First-principles data

Crystal & Symmetry & System & expt. & Method & Result \\
\hline
TaPbS3Te & P3m1 & at 0.5 GPa & - & r²SCAN+rVV10 & average DOS within approximately ±0.2 eV of the Fermi level 0.492 states/eV per atom \\
PtAgNiAl & Pmmm & - & - & DFT (PBEsol) & average DOS within approximately ±0.2 eV of the Fermi level 0.276 states/eV per atom; average Fermi velocity 3.942 10⁵ m/s \\
ThPt2Ge2 & P4/nmm & -1% isotropic strain within the (001) plane & - & r²SCAN+D3(BJ) & average DOS within approximately ±0.2 eV of the Fermi level 0.358 states/eV per atom; average in-plane normal stress (+ tensile, − compressive) -1.760 GPa \\
bcc Al & - & - & - & r2SCAN meta-GGA & average DOS within approximately ±0.2 eV of the Fermi level 0.398 states/eV per atom; average Fermi velocity 16.47 10⁵ m/s \\
ThAu & Cmcm & +1% isotropic strain within the (001) plane & - & r2SCAN meta-GGA & average DOS within approximately ±0.2 eV of the Fermi level 1.044 states/eV per atom; average Fermi velocity 3.424 10⁵ m/s; elastic strain energy 1.748 meV atom⁻¹; average in-plane normal stress (+ tensile, − compressive) 1.065 GPa \\
PtSn & Pm-3m & - & - & DFT (PBEsol) & average DOS within approximately ±0.2 eV of the Fermi level 0.519 states/eV per atom; average Fermi velocity 7.252 10⁵ m/s; GH 5.13 GPa; Hill-averaged Young's modulus 15.20 GPa; C11 154.3 GPa; C12 137.1 GPa \\
SnSi4CGe4 & Cm & - & - & PBEsol+SOC & average DOS within approximately ±0.2 eV of the Fermi level 0.077 states/eV per atom \\
Mo2RhPt & Pmm2 & +1.6% biaxial (100) strain at constant perpendicular cell length & - & r2SCAN meta-GGA & average DOS within approximately ±0.2 eV of the Fermi level 0.884 states/eV per atom \\
MoNbN2 & P4/mmm & - & - & DFT (PBE) & average DOS within approximately ±0.2 eV of the Fermi level 0.609 states/eV per atom \\
InB2N2Sb & P3m1 & at 3 GPa & - & PBEsol+D3(BJ) & average DOS within approximately ±0.2 eV of the Fermi level 0.128 states/eV per atom \\
VHfSSe3 & P3m1 & - & - & DFT-LDA & average DOS within approximately ±0.2 eV of the Fermi level 0.404 states/eV per atom; spin polarization near EF 26.54 %; largest local magnetic moment (spin contribution) 0.930 Bohr magnetons \\
TaNb3N4 & R-3m & at 8 GPa & - & DFT (PBE) & average DOS within approximately ±0.2 eV of the Fermi level 0.442 states/eV per atom \\
TaVSe5 & I4mm & at the lattice parameters of TaNbSe5 & - & optB86b-vdW & average DOS within approximately ±0.2 eV of the Fermi level 0.606 states/eV per atom; spin polarization near EF 38.49 %; largest local magnetic moment (spin contribution) 0.951 Bohr magnetons \\
PbVGe2 & P-4m2 & at the lattice parameters of PbSiGe2 & - & DFT (PBEsol) & average DOS within approximately ±0.2 eV of the Fermi level 0.760 states/eV per atom; average Fermi velocity 3.027 10⁵ m/s; spin polarization near EF 42.15 %; largest local magnetic moment (spin contribution) 0.638 Bohr magnetons \\
rock-salt VN & - & - & shear modulus = 159 GPa (isotropic average), Young's modulus = 357 GPa (NaCl type); VN (Fm-3m): C12 = 135 GPa (film, line-focus acoustic microscopy); VN (cubic, Fm-3m): C11 = 530 GPa (epitaxial single-crystal film on MgO(001), 1.2 um thick, SAW velocity directional variation) & DFT (PBEsol) & average DOS within approximately ±0.2 eV of the Fermi level 0.800 states/eV per atom; average Fermi velocity 4.526 10⁵ m/s; GH 176.9 GPa; Hill-averaged Young's modulus 453.2 GPa; C11 694.7 GPa; C12 169.9 GPa \\
MoZrSe4 & - & sheet, on the lattice of MoReSe4 & - & LDA (VWN) & average DOS within approximately ±0.2 eV of the Fermi level 0.681 states/eV per atom \\